Simulation summary

Within PET-OMAD-S (machine-learned potential), B2SbP (P-4m2) is found to have a VRH shear modulus G of 91.17 GPa, a Young's modulus (Voigt–Reuss–Hill average) of 221.8 GPa, a frequency of the highest optical mode at Γ in the computed cell of 727.0 1/cm, a formation energy referenced to the F-43m phases of BP and BSb of 117.3 meV per atom, a polycrystalline Poisson's ratio ν (Hill average) of 0.216 and a longitudinal wave speed c_L in a polycrystal of 7.073 km s⁻¹.
HfSe2 (P21/c, monoclinic) was studied in PET-OMAD-S (machine-learned potential), where its VRH shear modulus G equals 39.04 GPa, its Young's modulus (Voigt–Reuss–Hill average) equals 96.10 GPa, its polycrystalline Poisson's ratio ν (Hill average) equals 0.231, its longitudinal wave speed c_L in a polycrystal equals 3.640 km s⁻¹, its v_t (polycrystal) equals 2.154 km s⁻¹ and its θ_D from the mean sound velocity equals 253.0 K.
In the lab, Al (Fm-3m) shows a Poisson's ratio of 0.345 (293 K, isotropic aggregate). In the lab, Al (Fm-3m) at ambient pressure shows a shear modulus of 26 GPa (typical value) and a Young's modulus of 70.6 GPa. In the lab, Al (face-centred cubic, Fm-3m) at ambient pressure shows a C12 of 61 GPa (literature experiment). In the lab, Al (fcc, Fm-3m) at ambient pressure shows a C11 of 108 GPa and a C44 of 28.4 GPa (single crystal, 298 K). Al (Fm-3m) (at 3 GPa) was studied in PET-OMAD-S (machine-learned potential), where its VRH shear modulus G equals 42.23 GPa, its Young's modulus (Voigt–Reuss–Hill average) equals 109.7 GPa, its single-crystal elastic constant C11 equals 137.7 GPa, its single-crystal elastic constant C12 equals 67.71 GPa, its single-crystal elastic constant C44 equals 47.87 GPa and its polycrystalline Poisson's ratio ν (Hill average) equals 0.299.
Na7LiSe4 (P-43m) was studied in PET-OMAD-S (machine-learned potential), where its VRH shear modulus G equals 13.89 GPa, its Young's modulus (Voigt–Reuss–Hill average) equals 35.28 GPa, its frequency of the highest optical mode at Γ in the computed cell equals 253.0 1/cm, its formation energy referenced to the Fm-3m phases of Li2Se and Na2Se equals 18.83 meV per atom, its polycrystalline Poisson's ratio ν (Hill average) equals 0.270 and its longitudinal wave speed c_L in a polycrystal equals 4.058 km s⁻¹.
Measurements on unstrained SiO2 (amorphous, fused quartz) find a Young's modulus of 73 GPa. Measurements on unstrained SiO2 (amorphous, fused silica) find a shear modulus of 31.2 GPa (listed as c44 of the isotropic solid). Within PBEsol, beta-cristobalite SiO2 (I-42d, tetragonal) ((001)-plane biaxial strain: +0.75%) is found to have a VRH shear modulus G of 29.05 GPa, a Young's modulus (Voigt–Reuss–Hill average) of 61.19 GPa, a single-crystal elastic constant C11 of 84.41 GPa, a single-crystal elastic constant C12 of -40.42 GPa and a single-crystal elastic constant C13 of 13.33 GPa.
Sn2PtPd (P-3m1, trigonal) was studied in PET-OMat-S (machine-learned potential), where its VRH shear modulus G equals 32.85 GPa, its Young's modulus (Voigt–Reuss–Hill average) equals 89.48 GPa, its single-crystal elastic constant C11 equals 132.3 GPa, its single-crystal elastic constant C12 equals 98.28 GPa, its single-crystal elastic constant C13 equals 79.39 GPa and its single-crystal elastic constant C33 equals 202.7 GPa.
Within PET-OMAD-S (machine-learned potential), defect chalcopyrite Al2CdSe4 is found to have a VRH shear modulus G of 19.91 GPa, a Young's modulus (Voigt–Reuss–Hill average) of 50.38 GPa, a single-crystal elastic constant C11 of 53.32 GPa, a single-crystal elastic constant C12 of 22.58 GPa, a single-crystal elastic constant C13 of 29.56 GPa and a single-crystal elastic constant C33 of 52.10 GPa.
Within PET-OMAD-S (machine-learned potential), L12 ZnPt3 (Pm-3m) is found to have a VRH shear modulus G of 69.90 GPa, a Young's modulus (Voigt–Reuss–Hill average) of 189.1 GPa, a single-crystal elastic constant C11 of 275.9 GPa, a single-crystal elastic constant C12 of 182.7 GPa, a single-crystal elastic constant C44 of 91.73 GPa and a polycrystalline Poisson's ratio ν (Hill average) of 0.353.
Within SevenNet-0 (machine-learned potential), TiHf2C3 (P-3m1, trigonal) is found to have a VRH shear modulus G of 143.6 GPa, a Young's modulus (Voigt–Reuss–Hill average) of 360.9 GPa, a single-crystal elastic constant C11 of 440.9 GPa, a single-crystal elastic constant C12 of 145.3 GPa, a single-crystal elastic constant C13 of 167.9 GPa and a single-crystal elastic constant C33 of 383.1 GPa.
RuHf2C (P63/mmc, hexagonal) was studied in MACE-MPA-0 (machine-learned potential), where its VRH shear modulus G equals 73.74 GPa, its Young's modulus (Voigt–Reuss–Hill average) equals 192.5 GPa, its single-crystal elastic constant C11 equals 271.0 GPa, its single-crystal elastic constant C12 equals 100.5 GPa, its single-crystal elastic constant C13 equals 99.53 GPa and its single-crystal elastic constant C33 equals 349.4 GPa.
Within PET-OMAD-S (machine-learned potential), TaSi3C4 (P3m1, trigonal) is found to have a VRH shear modulus G of 102.6 GPa, a Young's modulus (Voigt–Reuss–Hill average) of 264.0 GPa, a single-crystal elastic constant C11 of 395.5 GPa, a single-crystal elastic constant C12 of 100.1 GPa, a single-crystal elastic constant C13 of 106.1 GPa and a single-crystal elastic constant C33 of 447.4 GPa.
When IrNb (P4/mmm) is measured, the Young's modulus is 268 GPa (L1_0). Within PET-OMAD-S (machine-learned potential), IrNb (P4/mmm, tetragonal) is found to have a VRH shear modulus G of 92.67 GPa, a Young's modulus (Voigt–Reuss–Hill average) of 247.8 GPa, a single-crystal elastic constant C11 of 395.6 GPa, a single-crystal elastic constant C12 of 126.1 GPa, a single-crystal elastic constant C13 of 212.3 GPa and a single-crystal elastic constant C33 of 401.4 GPa.
BeSO4 (I-4, tetragonal) ((001)-plane biaxial strain: -1.2%) was studied in PBEsol, where its VRH shear modulus G equals 34.04 GPa, its Young's modulus (Voigt–Reuss–Hill average) equals 76.57 GPa, its single-crystal elastic constant C11 equals 81.99 GPa, its single-crystal elastic constant C12 equals -20.00 GPa and its single-crystal elastic constant C13 equals 27.77 GPa.
Within PBEsol, GaAl2N3 (P3m1) (-2% biaxial strain in the (0001) plane) is found to have a VRH shear modulus G of 114.0 GPa, a Young's modulus (Voigt–Reuss–Hill average) of 292.5 GPa, a single-crystal elastic constant C11 of 425.8 GPa, a single-crystal elastic constant C12 of 151.9 GPa and a single-crystal elastic constant C13 of 100.1 GPa.
InB3P4 (P-43m) was studied in PBEsol, where its VRH shear modulus G equals 77.76 GPa, its Young's modulus (Voigt–Reuss–Hill average) equals 193.2 GPa, its frequency of the highest optical mode at Γ in the computed cell equals 651.6 1/cm, its formation energy referenced to the F-43m phases of InP and BP equals 414.8 meV per atom, its polycrystalline Poisson's ratio ν (Hill average) equals 0.242 and its calculated Vickers hardness (empirical relation) equals 11.74 GPa.
Within PBEsol, ZnGeN2 (R-3m, rhombohedral) ((0001)-plane biaxial strain: -1%) is found to have a VRH shear modulus G of 109.1 GPa, a Young's modulus (Voigt–Reuss–Hill average) of 283.0 GPa, a single-crystal elastic constant C11 of 481.9 GPa, a single-crystal elastic constant C12 of 140.1 GPa and a single-crystal elastic constant C13 of 102.2 GPa.
Within PBEsol, GaBPSb (P3m1, trigonal) ((0001)-plane biaxial strain: +1.5%) is found to have a VRH shear modulus G of 63.21 GPa, a Young's modulus (Voigt–Reuss–Hill average) of 150.7 GPa, a single-crystal elastic constant C11 of 174.8 GPa, a single-crystal elastic constant C12 of 37.75 GPa and a single-crystal elastic constant C13 of 21.47 GPa.
In experiments on AlAs (F-43m), the shear modulus is 44 GPa, the Young's modulus is 116 GPa, the C11 is 120.5 GPa (cubic, 298 K), the C12 is 57.5 GPa (zincblende) and the C44 is 57.2 GPa (zinc blende, 300 K). Within PBEsol, zinc-blende AlAs (F-43m, cubic) is found to have a VRH shear modulus G of 39.75 GPa, a Young's modulus (Voigt–Reuss–Hill average) of 100.7 GPa, a single-crystal elastic constant C11 of 107.7 GPa, a single-crystal elastic constant C12 of 54.16 GPa and a single-crystal elastic constant C44 of 51.79 GPa.
Sc3PtAu2 (P-3m1) was studied in PET-OMAD-S (machine-learned potential), where its VRH shear modulus G equals 42.28 GPa, its Young's modulus (Voigt–Reuss–Hill average) equals 113.5 GPa, its frequency of the highest optical mode at Γ in the computed cell equals 224.3 1/cm, its formation energy referenced to the Pm-3m phases of ScAu and ScPt equals 2.983 meV per atom, its polycrystalline Poisson's ratio ν (Hill average) equals 0.342 and its longitudinal wave speed c_L in a polycrystal equals 4.009 km s⁻¹.
Within PBEsol, InAl2N3 (P-3m1) is found to have a VRH shear modulus G of 154.2 GPa, a Young's modulus (Voigt–Reuss–Hill average) of 377.6 GPa, a single-crystal elastic constant C11 of 460.4 GPa, a single-crystal elastic constant C12 of 133.4 GPa and a single-crystal elastic constant C13 of 85.43 GPa.
InScN2 (R-3m, rhombohedral) was studied in PET-OMat-S (machine-learned potential), where its VRH shear modulus G equals 94.38 GPa, its Young's modulus (Voigt–Reuss–Hill average) equals 240.3 GPa, its single-crystal elastic constant C11 equals 342.0 GPa, its single-crystal elastic constant C12 equals 107.1 GPa, its single-crystal elastic constant C13 equals 92.45 GPa and its single-crystal elastic constant C33 equals 320.2 GPa.
Within PET-OMAD-S (machine-learned potential), zuktamrurite (FeP2) is found to have a VRH shear modulus G of 137.9 GPa, a Young's modulus (Voigt–Reuss–Hill average) of 330.8 GPa, a polycrystalline Poisson's ratio ν (Hill average) of 0.199, a longitudinal wave speed c_L in a polycrystal of 8.326 km s⁻¹, a v_t (polycrystal) of 5.101 km s⁻¹ and a θ_D from the mean sound velocity of 726.3 K.
Within PBEsol, AlGaAs2 (P-4m2, tetragonal) (fixed GaAlP2 cell) is found to have a VRH shear modulus G of 41.32 GPa, a Young's modulus (Voigt–Reuss–Hill average) of 110.8 GPa, a single-crystal elastic constant C11 of 181.3 GPa, a single-crystal elastic constant C12 of 67.75 GPa and a single-crystal elastic constant C13 of 97.67 GPa.
Within PET-OMAD-S (machine-learned potential), Ga2BAs2Sb (I-4m2, tetragonal) is found to have a VRH shear modulus G of 38.74 GPa, a Young's modulus (Voigt–Reuss–Hill average) of 99.03 GPa, a single-crystal elastic constant C11 of 121.5 GPa, a single-crystal elastic constant C12 of 45.88 GPa, a single-crystal elastic constant C13 of 52.44 GPa and a single-crystal elastic constant C33 of 125.2 GPa.